Formula, Symmetry, Functional, Volume [Å³ per atom], expt.
KAg3Se2, C2/m, DFT-PBE, 25, volume = 23.98 Å³/atom (diffraction)
orthorhombic Na2Au, Pnma, DFT-r2SCAN, 26, Na2Au (I4/mcm): volume = 25.31 Å³/atom (diffraction)
hexagonal MoAl5, P6322, DFT-r2SCAN, 15, volume = 15.43 Å³/atom (diffraction)
orthorhombic RbZnAlF6, Imma, DFT-r2SCAN, 14, -
Cr2OF5, Fdd2, r²SCAN+rVV10, 13, -
CaNb2O6, Pmc21, DFT-r2SCAN, 13, CaNb2O6 (Pbcn): volume = 12.41 Å³/atom (diffraction)
orthorhombic SrAl2Se4, Cccm, r²SCAN+rVV10, 27, -
monoclinic Mg(HSO4)2·H2O, P2/c, r²SCAN+D3, 10, MgH4S2O9 (P21/c): volume = 10.22 Å³/atom (diffraction)
hexagonal FeIr, P-6m2, DFT-r2SCAN, 13, -
trigonal Co2Cu, P-3m1, DFT-r2SCAN, 11, -
monoclinic K2V7O11, C2, r²SCAN+U, 12, -
cubic LuHfFe4, F-43m, DFT-r2SCAN, 15, -